1. cubic CdHg3S4 (P-43m): MACE-MPA-0+D3(BJ) (machine-learned potential) mean atomic volume 26 Å3/atom
2. orthorhombic PbCd4Se5 (Imm2), -1.5% uniaxial deformation along [001]: HSE06 lattice parameter a 4.402 Å, lattice constant b 22.82 Å, unit cell dimension c 6.146 Å, mass density 5.658 g/cc, nearest-neighbor distance averaged over all atoms 2.686 Å, shortest Se–neighbor distance in the first coordination shell 2.653 Å
3. orthorhombic Pb3ZrTiRuO9 (Amm2), -1.2% equibiaxial strain in (100): r2SCAN+rVV10 computed band gap 0.0 eV
4. tetragonal Pd2AgSn (P4/mmm): PET-OMat-S (machine-learned potential) mean atomic volume 17 Å3/atom
5. trigonal Pd6PtGe4 (P3m1), with the lattice vectors of Ni6PtGe4: PBEsol average DOS within approximately ±0.4 eV of the Fermi level 0.343 states/eV per atom
6. Cs2SnCl4I2 (I4/mmm): PBEsol+D3(BJ) formation energy -1.6 eV/atom
7. orthorhombic Co6CdCu2Si3 (Cmmm): PET-OMat-S (machine-learned potential) formation energy -0.2 eV/atom
8. Tb3Ga5O12 (Ia-3d): r2SCAN maximum site-projected spin moment 5.913 μ_B
9. cubic UCo4Al (F-43m): r2SCAN computed band gap 0.0 eV
10. tetragonal Au8Ag (I4/mmm): PET-OMAD-S (machine-learned potential) lowest ω_opt(Γ) (< 0 if imaginary) 68.98 1/cm
11. hexagonal La2PdNiSn2 (P-6m2): PBEsol mean atomic volume 23 Å3/atom
12. NdBiTe (P4/nmm): PBEsol+U+SOC (remark: doubtful) average DOS within approximately ±0.2 eV of the Fermi level 0.119 states/eV per atom
13. Pb2ZnSnTe4 (P4/mmm), at 1 GPa: HSE06 computed band gap 0.0 eV
14. alpha-YC2, +1.8% [100]/[001] shear strain: HISS computed band gap 0.0 eV; vs measured: unstrained YC2 (I4/mmm): band gap = 0 eV (a metal, no gap)
15. Rh2NiAl4 (R-3m): PBEsol elastic stiffness constant C33 253.9 GPa, elastic stiffness constant C44 71.97 GPa, Poisson's ratio (Voigt–Reuss–Hill average) 0.296, longitudinal wave velocity of the polycrystalline aggregate 6.525 km/s, isotropic aggregate VS 3.511 km/s, Debye temperature ΘD from the average sound velocity 483.3 K
16. HfCo2P2 (I4/mmm): MACE-MPA-0 (machine-learned potential) mean atomic volume 13 Å3/atom
17. monoclinic CaBiSe2Br (C2/m): HSE06 computed lowest direct bandgap 2.562 eV
18. trigonal W3S2Se2Te2 (P3m1), at 1 GPa: HSE06+D3 computed band gap 1.0 eV
19. tetragonal Ge6Si3C (I-4m2): PET-OMat-S (machine-learned potential) formation energy 0.2 eV/atom
20. monoclinic Ni2Fe (P2/m): CHGNet 0.3.0 (machine-learned potential) mean atomic volume 11 Å3/atom
21. monoclinic Sc2PdSi2 (C2/m), +2.4% uniaxial deformation along [001]: optB86b-vdW (remark: doubtful: the average over energy may be far from the value at the Fermi level itself, and can even change the other way) average DOS within approximately ±0.2 eV of the Fermi level 0.735 states/eV per atom
22. TiPtNiZn (I-4m2): PBEsol mean atomic volume 13 Å3/atom
23. RbCs5As2 (P3m1): PBEsol mass density 4.075 g/cc, nearest-neighbor distance averaged over all atoms 3.599 Å, lattice parameter a 6.218 Å, unit cell dimension c 10.95 Å, average distance from the Cs site to the atoms in its nearest-neighbour shell 3.937 Å
24. cubic Cs2NaIrO6 (Fm-3m): MACE-MPA-0 (machine-learned potential) mean atomic volume 17 Å3/atom